Calculated properties

Q: What does DFT (r2SCAN) give for PuNi3-type YNi3?
A: The formation energy from the elements is -0.35 eV atom⁻¹.

Q: What does r2SCAN+rVV10 give for MgHgTe2 [P-4m2]?
A: The incompressibility is 41 GPa.

When BaCoO2 (P3121) is measured, the Néel temperature is 335 K (by magnetic susceptibility, on a powder).
Task: estimate the HSE06 fit to orders, Monte Carlo result for BaCoO2 [P3121, #152] (transition: Néel).
Answer: Néel temperature from HSE06 energy mapping 184 K

Experiment gives CdO (Fm-3m) a density of 8.15 g/cm³ (rock-salt) and a cohesive energy of 3.2 eV per atom (rocksalt).
Q: What does DFT (r2SCAN) give for cadmium monoxide [Fm-3m, #225]?
A: The mass per unit volume is 8.18 g cm⁻³, the decomposition energy ΔE_d (compound minus competing phases) is -339 meV per atom and the cohesive energy of the solid is 3.21 eV atom⁻¹.

Task: estimate the DFT (r2SCAN) result for YCo2H6 [P6/mmm, #191].
Answer: theoretical VBM–CBM gap 0.00 eV

As measured, CaSiN2 (orthorhombic, Pbca) has an optical gap of 4.16 eV (powder, diffuse reflection spectrum).
Q: What does hybrid DFT (HSE06) give for CaSiN2 [Cmce]?
A: The theoretical VBM–CBM gap is 3.42 eV.

Task: estimate the DFT (r2SCAN) result for the (10-12) face of NaAlPH [P3m1, #156] (remark: may be polar).
Answer: surface energy σ 0.79 J m⁻²

Q: What does r2SCAN+DMFT at 600 K with a fixed double counting, paramagnetic give for Hf3TiC4 [Pm-3m, #221]?
A: The DMFT gap in the paramagnetic phase is 0.0 eV, the m*/m_DFT from DMFT is 1.02, the DMFT Sommerfeld coefficient C_el/T per formula unit is 2.2 mJ/(mol K²), the largest equal-time local moment along one axis in DMFT is 1.46 Bohr magnetons and the largest long-time local moment (z component, paramagnetic DMFT) is 0.00 Bohr magnetons.

Q: What does DFT (r2SCAN) give for MnSn2O6 [P42/mnm, #136] (remark: not an altermagnet)?
A: The maximum spin polarization of the current over all directions is 0.00 %, the max. AM spin splitting is 0.00 eV and the average altermagnetic (AM) splitting of opposite-spin bands is 0.000 eV.

Task: estimate the hybrid DFT (HSE06) result for diamond-cubic Ge [Fd-3m].
Answer: theoretical direct band gap 0.77 eV

Task: estimate the DFT (r2SCAN) result for Zr4ZnO2 [Cmcm, #63].
Answer: incompressibility 162 GPa

When ThC (Fm-3m) is measured, the density is 10.67 g/cm³ (cubic, theoretical) and the cohesive energy is 7.436 eV per atom (heats of formation).
Q: What does DFT (r2SCAN) give for rock-salt thorium(IV) carbide [Fm-3m, #225]?
A: The mass per unit volume is 10.51 g cm⁻³, the decomposition energy ΔE_d (compound minus competing phases) is -2 meV per atom, the cohesive energy of the solid is 7.19 eV atom⁻¹ and the DOS(E_F) is 0.40 per eV per atom.

In the lab, LiInS2 (Pna21) shows a band gap of 3.59 eV (298 K).
Q: What does DD-RSH-CAM with spin-orbit coupling give for lithium indium disulfide [Pna21, #33]?
A: The theoretical VBM–CBM gap is 4.09 eV.

Task: estimate the DFT (r2SCAN) result for the (101) face of HfP2S6 [Fdd2, #43] (remark: may be polar).
Answer: surface energy σ 0.20 J m⁻²

Q: What does AFQMC on cohesion (with the RPA's size correction) give for InAl2N3 [Cmc21, #36]?
A: The AFQMC cohesive energy is 5.18 eV atom⁻¹ and the correlation fraction of the cohesive energy (E_coh^corr/E_coh) is 40.2 %.

Task: estimate the G₀W₀@r2SCAN result for LaSnF7 [P21/c, #14].
Answer: offset of the lowest direct bandgap above the fundamental bandgap in one-shot GW before excitonic corrections 0.00 eV

Q: What does G0W0 with spin-orbit coupling give for SrCaO2 [P4/mmm]?
A: The theoretical VBM–CBM gap is 5.91 eV.

Q: What does r2SCAN+rVV10 give for La4AuTe3 [Cmmm, #65] (remark: the magnetic order is undecided)?
A: The magnetization M is 0.08 μB per atom.

Task: estimate the DFT (r2SCAN) result for the (110) face of antiperovskite Ca3BiN.
Answer: surface energy σ 0.99 J m⁻²

Task: estimate the r2SCAN+U+rVV10 result for orthorhombic lanthanum iron oxide.
Answer: theoretical VBM–CBM gap 2.69 eV

Q: What does DFT (r2SCAN) give for Tm4Mn4Sn7 [I4/mmm, #139] (remark: 4f moments left out)?
A: The max. atomic moment is 3.75 Bohr magnetons, the volume magnetization μ_0M is 0.00 T, the absolute value of the spin polarization at E_F is 0.00 % and the energetic preference for ferromagnetism over the lowest-lying alternative ordering is -39 meV per magnetic atom.

Q: What does hybrid DFT (HSE06) give for ScSbTe [Pnma, #62]?
A: The theoretical direct band gap is 0.77 eV.

Q: What does r2SCAN+rVV10 give for Sr3Ga2O6 [I4/mmm, #139]?
A: The magnetization M is 0.00 μB per atom.

Task: estimate the r2SCAN+U result for FeZrF6 [P-1].
Answer: mass per unit volume 3.49 g cm⁻³ and decomposition energy ΔE_d (compound minus competing phases) 20 meV per atom